## SnTiBa₂O₆ (space group P4/mmm), +4.5% biaxial strain in the (001) plane, other dimensions held
PBE results
average nearest-neighbor distance ⟨d_NN⟩: 2.248 Å
minimum distance from Ba to its nearest neighbors: 2.922 Å
maximum first-shell Ba–neighbour separation r_max: 3.044 Å

## CsBrF₆ (space group R3̄)
PBE+D3(BJ) results
atomic volume: 18.6 Å³ per atom
measured: volume = 17.48 Å³/atom (diffraction)